1. ordered In0.2Ga0.8As (I-4): GFN1-xTB (tight binding) volume 24.2 Å³/atom
2. AlGaO3 (R3c): PBE+D3 theoretical band gap 3.90 eV [lab value: AlGaO3 (alloy, R-3c): band gap 6.45 eV (film, XPS energy-loss onset)]
3. Al5GaNP5 (Cm): PET-OMat-S (machine-learned potential) (remark: without LO-TO splitting) highest zone-center phonon 548 cm-1
4. GdRu4Ga8 (I4/mmm): LDA (VWN) density of states within about 0.4 eV of the Fermi level 0.732 states/eV per atom, spin polarisation near the Fermi level -3.63 %, largest spin moment on one atom 6.914 μB
5. Au2S4Sr (I41/a): SevenNet-0 (machine-learned potential) volume 23.6 Å³/atom
6. AsGaInN (P3m1), uniaxially strained by +3.6% along [1-100]: PBEsol mean transverse strain -1.167 %
7. B2Cr5Si (I4/mcm): PBE magnetic moment 0.00 μB/atom
8. CrMg2O6P (Cmcm): r2SCAN magnetic moment 0.00 μB/atom
9. AlAs2Ga2N (Imm2): MACE-MPA-0+D3(BJ) (machine-learned potential) (remark: doubtful: it relaxed to a cell whose proportions differ from the given one's by over 8%; without LO-TO splitting) highest zone-center phonon 510 cm-1
10. ordered In0.625Ga0.375Te (C2), (100) biaxial strain, ε = +1.6%: PBEsol lattice constant a 11.48 Å, lattice constant b 7.072 Å, lattice constant c 11.85 Å, density 6.226 g/cm³, mean distance to the nearest neighbour 2.811 Å, shortest distance from In to its first shell of neighbours 2.811 Å
11. O2Si (P6222), (11-20) biaxial strain, ε = +1%: r2SCAN+D4 volume 13.8 Å³/atom [lab value: unstrained O2Si (P6222): volume 13.23 Å³/atom (diffraction)]
12. sulvanite-type Cu3Se4Ta (P-43m), uniaxially strained by +0.8% along [111]: PBE0 theoretical smallest direct gap 3.753 eV
13. Ge2N2O (Cc), +1% uniaxial deformation along [010], cell otherwise fixed: optB86b-vdW theoretical band gap 2.45 eV
14. TiNiSi (F-43m), +1.6% uniaxial strain along [111], other dimensions held: PBEsol energy relative to the unstrained cell 2.884 meV/atom, uniaxial stress, positive in tension 4.867 GPa
15. GeSiTaTi (Pmm2), uniaxially strained by -2% along [010]: r2SCAN longest distance from Si to its first shell of neighbours 2.724 Å, mean transverse strain 0.631 %
16. ReS2Se6W3 (Pm): LDA density of states within about 0.4 eV of the Fermi level 0.226 states/eV per atom